Simulation summary

Crystal; Symmetry; Case; Theory; Remark; E_vac − E_VBM [eV]; experimental value
m-HfO₂; -; (001) slab, 10.5 Å film; DFT-LDA; -; 7.5; -
SiGe; Pmma; (100) surface, 4.0 Å film, hydrogen-capped; revPBE; -; 5.0; -
MoSeTe; Pnma, #62; freestanding sheet, 3 layers; hybrid DFT (HSE06); -; 5.2; -
Al₃P₂As; Imm2, #44; (010) slab, 17.6 Å film; DFT (PBE); -; 5.4; -
α-cristobalite SiO₂; -; (100) slab, 10.1 Å film; AM05; -; 7.0; SiO2 (amorphous): ionisation energy 9.4 eV
MoWO₆; Amm2, #38; freestanding sheet, 1 layer; DFT-LDA; doubtful; 9.0; -
Y₂GeI₂; R3̄m, #166; freestanding sheet, 2 layers; PBE+D3(BJ); -; 4.5; -
wurtzite GaP; P63mc; (10-10) surface, 13.4 Å film; rSCAN; -; 5.6; GaP (F-43m): ionisation energy 6 eV (approximate)
ilmenite-type LiTaO3; R-3; (11-20) surface, 5.3 Å film; DFT (PBE); -; 7.0; -
B1 CsCl; -; (001) slab, 3.4 Å film; vdW-DF-C09; -; 5.3; CsCl (Pm-3m): ionisation energy 7.71 eV (photoelectric threshold)
BiSbTe₃; R3m, #160; freestanding sheet, 1 layer; HSE06+D3(BJ); doubtful; 5.4; -
Li₂NaRbO₂; Pmn2₁, #31; (100) slab, 3.4 Å film; SCAN; -; 2.9; -
Ga3P2As; Imm2; (100) surface, 7.8 Å film; HSE06@PBE; -; 5.6; -
InSe; R3m, #160; freestanding sheet, 2 layers; PBEsol+D3(BJ); -; 5.6; -
Ge₂SSe; P2₁/m, #11; freestanding sheet, 2 layers; LAK; -; 4.7; Ge2SSe (alloy, Pnma): ionisation energy 5.6 eV (XPS)
InCuSe₂; P3m1, #156; (112̄0) slab, 4.1 Å film; PBE+D3(BJ); -; 5.0; InCuSe2 (I-42d): ionisation energy 5.65 eV (single crystal, (011) face, photoelectron spectroscopy)
SnSiO4; P-421m; (100) surface, 9.1 Å film; SCAN; -; 7.8; -
InGaSSe; -; Mg substituting for In in a sheet, 1 in 9; DFT (PBE); doubtful; 6.1; -
SrS; -; (001) film, about 9 Å thick, with Ca for the outermost Sr; DFT (r2SCAN); -; 5.3; -
MgH₄ZnO₄; P2/m, #10; freestanding sheet, 2 layers; PBE+D3; -; 3.9; -
Sb₂Se₃; Pnma, #62; freestanding sheet, 1 layer; DFT-LDA; -; 5.3; Sb2Se3 (orthorhombic, Pbnm setting, Pnma): ionisation energy 5.13 eV ((100) face, XPS valence band edge and secondary electron cut-off)
AlGaScN₃; Imm2, #44; (010) slab, 6.6 Å film; DFT (PBE); -; 4.5; -
Pb₃Se₂Te; P2₁/m, #11; (010) slab, 6.6 Å film; DFT (PBEsol); -; 4.6; -
Hf₄S₃Se₅; Cm, #8; freestanding sheet, 2 layers; optB88-vdW; doubtful; 5.8; -